DFT-r2SCAN run on AsAu2Ca2Sb (P3m1), under biaxial strain of +1% in the (0001) plane finished: ε_zz (z normal to the (0001) plane) = -0.750 %
DFT-r2SCAN run on MgMn4S3Se2 (R3m) (remark: not the ground state) finished: C44 = 14.11 GPa, largest on-site spin moment = 4.531 μB, ν (Hill average) = 0.372, polycrystalline longitudinal sound velocity = 4.861 km/s, polycrystalline transverse sound velocity = 2.191 km/s, Debye temperature from elastic wave velocities = 255.7 K
TASK run on B2GaInN4 (P3m1) finished: electron band mass = 0.39 m0
DFT-r2SCAN run on Mo3Ti4 (Cm), at 15 GPa finished: volume per atom = 15 Å3/atom
DFT-r2SCAN run on Al3GaLa2Pd4 (P-4m2), uniaxial strain ∥ [001]: -3.6% finished: volume per atom = 20 Å3/atom
WC run on F6HgPt (R-3) finished: frequency of the lowest Γ-point optical mode (negative values denote imaginary frequencies) = 99.72 cm⁻¹
revTPSS run on β-tin (I41/amd) finished: volume per atom = 27 Å3/atom [expt.: volume 27.05 Å³/atom (diffraction)]
HSE06+D3 run on S5Se3Sn2Zr2 (P3m1), at 8 GPa finished: cell length a = 3.596 angstrom, c lattice constant = 21.91 angstrom, density ρ = 5.529 g/cm3, mean distance to the closest neighbouring atom = 2.547 angstrom, min. Se–1NN distance = 2.619 angstrom, longest center-to-vertex distance in the Se coordination polyhedron = 2.638 angstrom